Task: estimate the r²SCAN+D3(BJ) result for BSe (boron monoselenide) (Fmm2, #42).
Answer: volume 16.4 Å³/atom

Task: estimate the DFT (LDA) result for CaCuO2 (P4/mmm) (remark: without LO-TO splitting).
Answer: highest zone-center phonon 630 cm-1
In experiments on CaCuO2 (infinite-layer, P4/mmm), the highest zone-centre phonon is 573 cm⁻¹ (film, 300 K, infrared reflectivity).

Q: What does WC give for Pt6AuMn (Fm-3m) (remark: not the ground state; doubtful)?
A: The density of states within about 0.2 eV of the Fermi level is 1.021 states/eV per atom.

Q: What does DFT (r2SCAN) give for YHfNb2Ge2 (P4mm)?
A: The density is 8.418 g/cm³, the mean distance to the nearest neighbour is 2.804 Å, the lattice constant a is 3.925 Å, the lattice constant c is 7.664 Å and the mean distance from the Hf site to its 13 nearest neighbours is 3.215 Å.

Q: What does DFT-PBEsol give for VTiSiC3 (P3m1, #156)?
A: The formation energy is 0.00 eV/atom.

Q: What does DFT (r2SCAN) give for Be3ZnS2Se2 (R3m, #160) (-1.5% (0001) biaxial strain) (remark: without LO-TO splitting)?
A: The highest zone-center phonon is 619 cm-1.

Q: What does GLLB-SC give for Sc2SnSe4 (Fd-3m, #227) (in the unit cell of Sc2GeSe4)?
A: The calculated band gap is 0.96 eV.

Q: What does DFT-PBEsol give for In3GaP2Sb2 (C2, #5)?
A: The volume is 28.1 Å³/atom.

Q: What does DFT (LDA) give for ordered Cd0.5Zn0.5S (P-4m2, #115) (uniaxial [001] strain of +0.8%)?
A: The calculated band gap is 1.15 eV.

Q: What does BLYP give for chalcopyrite MgSiP2 (I-42d) (-2% uniaxial strain along [110])?
A: The energy relative to the unstrained cell is 2.608 meV/atom and the uniaxial stress, positive in tension is -1.910 GPa.

Task: estimate the DFT-PBEsol result for Sr3Ga2As4 (C2/m, #12).
Answer: mean distance from the Ga site to its 4 nearest neighbours 2.547 Å

Task: estimate the hybrid DFT (HSE06) result for In4GaAsSb4 (R3m, #160).
Answer: formation energy -0.23 eV/atom